Formula  Symmetry  System  Theory  Calculated bandgap energy [eV]  measured
tetragonal SrTiO₃  -  -  DD-RSH-CAM  4.44  band gap 3.2 eV (single crystal, 4.2 K, spectroscopic ellipsometry)
orthorhombic PbSiC  Imm2  -  DFT (PBEsol)  0.00  -
Hf3TiO8  I-42m  -  hybrid DFT (HSE06)  5.24  -
cubic WO₃  -  -  TASK  1.33  WO3 (phase not stated): band gap 2.6 eV (direct)
rhombohedral Be₂Zn₃Se₄Te  R3m  (11-20) plane strained biaxially by -2%  hybrid DFT (HSE06)  2.56  -
AgBSiO4  I-4  -  GW (G₀W₀@PBEsol)  4.93  -
trigonal SnPtS₄  P-3m1  uniaxial strain ∥ [1-100]: +3%  HSE06+D3(BJ)  1.34  -
trigonal In₇Sn₂  P-31m  (11-20) plane strained biaxially by +0.8%  HSE12s  0.00  -
monoclinic MgAuGaSe₃  Cm  using the MgAgGaSe₃ cell parameters  DFT (r2SCAN)  0.20  -
orthorhombic ScZnRhO₄  Imma  (100) plane strained biaxially by -0.75%  DFT (PBEsol)  0.69  -
rhombohedral MgHfN₂  R-3m  pressure: 5 GPa  DFT (LDA)  1.06  -
Ga2GeSe  I-42d  at 8 GPa  revM06  3.11  -